## CoNiGeSi in Pmm2
PBE results
volume: 12 Å³ per atom

## MgZn₂O₃ in P3m1, neutral Znᵢ center, under +0.75% of biaxial strain in the (0001) plane ({111} on the underlying cubic axes), 24-atom cell
LDA results
calculated largest energy gap near the Fermi level: 0.809 eV
calculated gap between the highest occupied and lowest unoccupied levels: 0.000 eV
expt.: MgZn2O3 (alloy, P63mc): band gap 3.99 eV (film, optical transmission)

## Ga₃P₂As in Cm
PET-OMat-S (machine-learned potential) results
volume: 22 Å³ per atom

## HfTaNbC₃ in I4mm, B_{C} center (next to 4 Hf, 1 Nb and 1 Ta), 6.67% B
PBE results
density of states within about 0.4 eV of the Fermi energy: 0.323 states/eV per atom

## NaCl-type CaTe
LDA results
volume: 30 Å³ per atom
expt.: volume 31.93 Å³/atom (diffraction)

## SiWO4 in Cmmm, (100) surface, 9.5 Å film
LDA results
electron work function: 5.7 eV

## In₂GaP₂As(112̄0) surface in P3m1, 8.2 Å film
HSE03 results
E_vac − E_VBM: 5.4 eV

## SrB6 in Pm-3m
r2SCAN results
volume: 11 Å³ per atom

## ordered In₀.₅Ga₀.₅P₀.₅As₀.₅ in P3m1
PBEsol results
formation energy: -0.3 eV/atom

## YVS₆ in Pm, 2D sheet, 1 layer
rev-vdW-DF2 results
calculated bandgap: 0.0 eV

## corundum-type In₂O₃(0001) surface, 7.4 Å film
HSE06@PBE results
calculated direct gap Eg,dir: 2.960 eV
expt.: bulk In2O3 (cubic bixbyite, Ia-3): band gap 2.9 eV

## HfTi2N3 in P-3m1
AM05 results
density of states within about 0.2 eV of the Fermi energy: 0.348 states/eV per atom

## Ni₃Cl₅Br in Cm
vdW-DF2 results
calculated bandgap: 0.8 eV

## La2Ni2Ga3Al in Cmmm, (100) surface, 8.5 Å film
PBE results
surface energy γ: 1.2 J m-2

## HfSnO4 in I41md, (110) surface, 7.2 Å film
LAK results
CBM depth below vacuum: 5.2 eV

## CoZrP₂ in P4/nmm
PBE results
volume: 14 Å³ per atom